Calculated properties

Q: What does PET-OMat-S (machine-learned potential) give for stishovite (silica)?
A: The total-energy difference E − E_P3121 is 185.7 meV/atom.

Q: What does DSH give for NaCd2AlS4 in I-42m?
A: The calculated electronic band gap is 3.84 eV.

Q: What does SevenNet-0 (machine-learned potential) give for wurtzite magnesium telluride?
A: The ΔE relative to the ZB phase is 2.14 meV/atom.

Task: estimate the GGA-PBEsol result for MgCdHgTe₃ in Cm, monoclinic.
Answer: aggregate shear-wave velocity VS 1.493 km/s and ΘD (elastic) 154.3 K

Q: What does r²SCAN give for VCoAs in P4/nmm, tetragonal?
A: The heat of formation is -0.21 eV per atom.

Q: What does r²SCAN give for kesterite Cu₂ZnGeTe₄?
A: The heat of formation is -0.23 eV per atom.

Q: What does r²SCAN give for Ca2GeSe4 in Ama2?
A: The reciprocal of the direction-averaged inverse hole effective mass is 1.207 m0.

Task: estimate the HSE result for CoPdNi₂ in R3m, rhombohedral (ε_biax = +2.4% in the (0001) plane).
Answer: net spin moment 1.02 Bohr magnetons per atom

Q: What does HSE give for Mg₂EuAs₂ in P3̄m1, trigonal (ε_biax = -0.5% in the (0001) plane)?
A: The net spin moment is 1.40 Bohr magnetons per atom.

Q: What does r²SCAN give for Sr₂Au₂MgO₂Se₂ in I4/mmm, tetragonal?
A: The D_calc is 7.870 g/cm³, the average nearest-neighbour interatomic distance is 2.510 Å, the lattice parameter a is 4.113 Å, the length of lattice vector c is 19.54 Å and the average nearest-neighbor distance at the 4-coordinate Au site is 2.798 Å.

Q: What does GGA-PBEsol give for Sc₂SSeH₂ in P3̄m1, trigonal?
A: The calculated electronic band gap is 0.89 eV.

Task: estimate the HSE result for D022 TaPd3 in I4/mmm.
Answer: average volume per atom 15.1 Å³ per atom
As measured, TaPd3 (I4/mmm) has a volume of 15.01 Å³/atom (diffraction).

Task: estimate the r²SCAN result for CrRh₄ in I4/m, tetragonal.
Answer: lattice parameter a 5.987 Å, length of lattice vector c 3.805 Å, D_calc 11.29 g/cm³, average nearest-neighbour interatomic distance 2.668 Å, distance from chromium to the closest atom in its first coordination shell 2.668 Å and maximum distance from Cr to its first-shell neighbors 2.685 Å

Task: estimate the GW (G₀W₀@PBE) result for ScZnInO₄ in Imma, orthorhombic.
Answer: calculated Eg^dir 3.901 eV

Task: estimate the GGA-PBEsol result for SnSi₃C₂Ge₂ in Pmm2, orthorhombic.
Answer: heat of formation 0.36 eV per atom

Q: What does r²SCAN give for KRbTl2O2 in Cm (-2.4% biaxial strain in the (010) plane)?
A: The calculated Eg^dir is 2.069 eV.

Task: estimate the GGA-PBEsol result for SrNa₆F₈ in R3̄, rhombohedral.
Answer: incompressibility 44 GPa

Task: estimate the r2SCAN0 result for YTiBr₂Cl₄ in P1, triclinic.
Answer: maximum site-projected spin moment 0.888 Bohr magnetons

Task: estimate the HISS result for Zn3MoN4 in Pmn21.
Answer: calculated electronic band gap 4.00 eV

Task: estimate the SevenNet-l3i5 (machine-learned potential) result for Ti2Rh4Ni2B in I4/mmm (remark: without LO-TO splitting).
Answer: highest optical phonon frequency at Γ 559 cm^-1

Task: estimate the r2SCAN+rVV10 result for Ba3SrNb2O9 in P-3m1.
Answer: average volume per atom 15.4 Å³ per atom
Experimentally, Ba3SrNb2O9 (P63/mmc) has a volume of 16.33 Å³/atom (diffraction).

Task: estimate the r2SCAN+rVV10 result for V₂In in I4/mmm, tetragonal (uniaxial [001] strain of +1.5%).
Answer: DOS within ~0.2 eV of EF 0.629 states/eV per atom, Fermi-surface average of vF 3.847 10⁵ m/s, direction-averaged Drude plasma frequency 4.203 eV, basal-plane Drude plasma energy ħω_p 4.943 eV, direction-averaged resistivity scaling figure of merit (ρ0λ) 12.23 10⁻¹⁶ Ω m² and basal-plane ρλ 8.833 10⁻¹⁶ Ω m²

Task: estimate the r²SCAN result for Ba3Sr3AsP2Br3 in Cm (remark: doubtful).
Answer: reciprocal of the direction-averaged inverse hole effective mass 2.665 m0

Task: estimate the r²SCAN result for B20 cobalt monosilicide in P2₁3, cubic (uniaxial [111] strain of -1.5%).
Answer: lattice parameter a 4.373 Å, D_calc 6.913 g/cm³, average nearest-neighbour interatomic distance 2.290 Å, distance from cobalt to the closest atom in its first coordination shell 2.265 Å, maximum distance from Co to its first-shell neighbors 2.717 Å and mean lateral strain ε_lat 0.409 %
Measurements on unstrained CoSi (cubic chiral CoSi (B20), P213) find a = 4.438 Å. Measurements on unstrained CoSi (cubic, P213) find a density of 6.65 g/cm³.